Calculated properties

According to MACE-MPA-0 (machine-learned potential), MnCo7 in P4/mmm has a V/N of 11 Å^3/atom.

According to r²SCAN+rVV10, SnPbTe2 in R3m, No. 160 (uniaxial ε_[1-100] = +2.4%, ε⊥ = 0) has an energy difference ΔE with respect to the unstrained lattice of 3.285 meV atom⁻¹ and an axial stress under uniaxial loading (tensile positive) of 1.268 GPa.

According to GGA-PBEsol, TiIn2CaO6 in R3, No. 146 has a bulk elastic modulus of 157 GPa.

According to HSE06+D3(BJ), WMoS3Se in P3m1 (at 4 GPa) has a calculated band-gap energy of 1.1 eV.

At the r²SCAN+D3(BJ) level, SbNS2Cl6 in Immm, No. 71 (under 0.5 GPa) shows a V/N of 25 Å^3/atom. When SbNS2Cl6 (Immm) at ambient pressure is measured, the volume is 26.22 Å³/atom (diffraction).

At the GGA-PBEsol level, Sn2PdAg in P4/mmm, No. 123 shows a V/N of 20 Å^3/atom.

According to HSE, SrAg5 in P6/mmm (+1.5% biaxial strain in the (11-20) plane) (remark: without LO-TO splitting) has a highest optical phonon frequency at Γ of 173 cm-1.

At the r²SCAN level, InTlS in Cmcm, No. 63 (same cell size and shape as KInS) (remark: without LO-TO splitting) shows a highest optical phonon frequency at Γ of 229 cm-1.